DFT results

| crystal | symmetry | case | lab value | functional | remark | result |
|---|---|---|---|---|---|---|
| Sb₂SeTe₂ | - | sheet | - | HSEsol | doubtful: the step to a band edge, which was taken from another method's bands, may not hold here | ionisation energy 5.80 eV |
| Pt₈GeSi₇ | Pm | +2.4% biaxial strain in the (001) plane | - | DFT (LDA) | - | density of states within about 0.4 eV of the Fermi energy 0.290 states/eV per atom |
| Fe₄N | Pm-3m | +0.5% uniaxial strain along [001] | - | DFT-PBEsol | doubtful | nearest-neighbor distance averaged over all atoms 2.003 angstrom; shortest Fe nearest-neighbour distance 1.847 angstrom; maximum first-shell bond length around iron 2.621 angstrom |
| NbSi₄C₅ | I-4m2 | - | - | PET-OMat-S (machine-learned potential) | - | B0 197 GPa |
| SnSiC2 | P3m1 | - | - | SevenNet-l3i5 (machine-learned potential) | - | elastic constant C44 84.20 GPa |
| TiAl | P-6m2 | -1.6% biaxial strain in the (11-20) plane | - | DFT (r2SCAN) | - | min. optical phonon freq. at Γ (imag. as negative) 176.8 1/cm |
| NbWAl₆ | P4/mmm | at 12 GPa | - | DFT (r2SCAN) | - | cell length a 3.730 angstrom; c 8.201 angstrom; volumetric mass density 6.384 g/cc; nearest-neighbor distance averaged over all atoms 2.637 angstrom; shortest Al nearest-neighbour distance 2.637 angstrom; maximum first-shell bond length around aluminum 2.793 angstrom |
| Mn₂ZnS₃ | Immm | +1.5% uniaxial strain along [001] | - | DFT-PBEsol | not the ground state | cell length a 3.488 angstrom; lattice parameter b 4.962 angstrom; c 10.83 angstrom; volumetric mass density 4.809 g/cc; nearest-neighbor distance averaged over all atoms 2.481 angstrom; shortest S nearest-neighbour distance 2.481 angstrom |
| Mn₄N | P-43m | - | - | revPBE | doubtful | density of states within about 0.2 eV of the Fermi energy 1.294 states/eV per atom |
| Ge₂PtS₃Se₃ | - | sheet, +1% biaxial strain in its plane | - | DFT-PBE | doubtful | ionisation energy 5.62 eV |
| Cs₂BaPbCl₆ | P4/mmm | - | - | PBE+D3 | - | average electron effective mass 0.36 m0 |
| CrMn₂GaN | Pmm2 | - | - | SevenNet-l3i5 (machine-learned potential) | - | E_form -0.37 eV/atom |
| Ga3AlP4 | Cm | - | - | HSE06@PBE | - | calculated E_gap 2.14 eV |
| MoReS₄ | - | sheet, +2% biaxial strain in its plane | - | r2SCAN+SOC | - | work function φ 4.49 eV |
| Ti₂IrNiSi₂ | P2₁/m | +1.5% uniaxial strain along [001], other dimensions held | - | DFT (r2SCAN) | - | strain energy per atom 3.226 meV atom⁻¹; uniaxial stress (+ tensile, − compressive) 5.064 GPa |
| GeGa₂Te₄ | R-3m | +1.6% biaxial strain in the (0001) plane | - | DFT (LDA) | - | density of states within about 0.2 eV of the Fermi energy 0.416 states/eV per atom; mean in-plane stress σ∥ (positive = tensile) 1.169 GPa |
| Al₂SeS | P-3m1 | - | - | HSE06@PBE | - | calculated minimum direct band gap 3.132 eV |
| SnPbSeTe | P4/mmm | -1.5% uniaxial strain along [001] | - | PET-OMAD-S (machine-learned potential) | - | strain energy per atom 2.694 meV atom⁻¹; uniaxial stress (+ tensile, − compressive) -1.968 GPa |
| MnPdPtCo | P4mm | - | - | MACE-MPA-0 (machine-learned potential) | doubtful: it relaxed to a cell whose proportions differ from the given one's by over 8% | average volume per atom 14.0 Å^3/atom |
| NiFe | R-3m | +1% uniaxial strain along [0001], other dimensions held | unstrained Fe0.5Ni0.5 (alloy, Fm-3m): saturation moment per atom = 1.69 μB (experimental value quoted from Swartzendruber et al.) | DFT-PBEsol | - | total magnetic moment per atom 1.57 Bohr magnetons per atom |
| 8H-ZnS | - | +3% uniaxial strain along [0001] | - | DFT (r2SCAN) | - | strain energy per atom 6.809 meV atom⁻¹; uniaxial stress (+ tensile, − compressive) 3.732 GPa |
| BaSn3O4 | Cm | - | - | rev-vdW-DF2 | - | average electron effective mass 0.52 m0 |
| ZnCdSi₂O₆ | Cm | +1.5% biaxial strain in the (010) plane, other dimensions held | - | PBE+D3 | doubtful | harmonic average of the effective mass of holes over crystal directions 0.850 m0 |
| Zr₄ZnAlC₂ | P-6m2 | - | - | PET-OMat-S (machine-learned potential) | - | E_form -0.64 eV/atom |